Formula	Symmetry	System	measured	Theory	Remark	Result
NaLi6Sc	R-3m	-	-	PET-OMat-S (machine-learned potential)	-	heat of formation 0.1 eV/atom
CoPt₂Si₆	I4/mmm, #139	-	-	PET-OMat-S (machine-learned potential)	-	min. optical phonon freq. at Γ (imag. as negative) 64.59 1/cm
InAlAsSb	Pmm2	+3.6% uniaxial strain along [001]	-	vdW-DF-cx	-	cell volume per atom 29 Å3/atom
LuScSi₂O₇	C2, #5	at 8 GPa	-	r2SCAN	-	cell volume per atom 11 Å3/atom
CoCd	P-6m2	on the lattice of CoZn	-	PBEsol	-	⟨dNN⟩ 2.531 Å; mean distance between the cadmium site and the 12 closest atoms 2.545 Å
SrFeAlO₄	C2, #5	-	-	PBE+U	-	total magnetic moment per atom 0.0 Bohr magnetons per atom
ErTlTe₂	R3̄m, #166	-	-	PBEsol	-	maximum atom-resolved spin moment 2.587 μ_B
Cs₂HfPAs	Immm, #71	-	-	PBE	-	cell volume per atom 41 Å3/atom
M-type yttrium orthotantalate	-	-	optical gap 5.0 eV (single crystal, absorption edge from Tauc plots of polarized transmittance)	r2SCAN	-	calculated energy gap 4.5 eV
copper gallium selenide	P3m1, #156	-	CuGaSe2 (chalcopyrite, I-42d): band gap 1.67 eV	PBE	-	calculated energy gap 0.0 eV
bismuth antimonide	R3m, #160	(112̄0) biaxial strain, ε = +3%	-	PBEsol	-	cell volume per atom 34 Å3/atom
MgSc₂HfO₆	Imm2, #44	-	-	PBEsol	-	cell volume per atom 12 Å3/atom
KLiTa₂O₆	R3, #146	uniaxial strain ε = +2% along [0001]	-	PBE	-	electron effective mass 0.73 m_0
Ge₅Sn	P6̄2m, #189	-	-	LDA	-	calculated energy gap 0.0 eV
Ba₂LaTaO₆	R3̄, #148	-	-	SevenNet-l3i5 (machine-learned potential)	doubtful: the cell is unstable against strain in DFT	c11 51.64 GPa; c12 236.7 GPa; c13 84.86 GPa; c33 166.4 GPa; c44 -110.8 GPa
KPtIn	F4̄3m, #216	-	-	PBE	-	a-axis lattice constant 6.986 Å; density ρ 6.798 g/cm^3; ⟨dNN⟩ 3.025 Å
InFe₃O₆	R3, #146	-	-	PBEsol	-	cell volume per atom 11 Å3/atom
HfVN2	P-6m2	-	-	MS2	-	mean density of states in a window of roughly ±0.2 eV centred on EF 0.440 states/eV per atom
NbIr3	Pm-3m	at 7.5 GPa	-	RPBE	-	mean density of states in a window of roughly ±0.2 eV centred on EF 0.389 states/eV per atom; average electron speed at the Fermi level 6.185 10⁵ m/s
Mo3VSe4Te4	Cm	+1% uniaxial strain along [100]	-	rev-vdW-DF2	-	calculated energy gap 0.0 eV
BaPbOS	R3m	-	-	SevenNet-l3i5+D3(BJ) (machine-learned potential)	-	min. optical phonon freq. at Γ (imag. as negative) 21.23 1/cm
Ga₃SeS₂	C2/m, #12	(010) biaxial strain, ε = +1.6%	-	r2SCAN+rVV10	-	calculated lowest direct band-gap energy E_dir 1.636 eV
ordered PdGe₀.₅Si₀.₅	P2₁, #4	-	-	vdW-DF-cx	doubtful: it includes the strain energy of another functional's geometry	heat of formation -0.4 eV/atom
ordered Ge₀.₅Sn₀.₅Se₂	-	2D form, biaxial strain ε∥ = +1.6%	-	LDA	without LO-TO splitting	highest optical phonon frequency at Γ 280 1/cm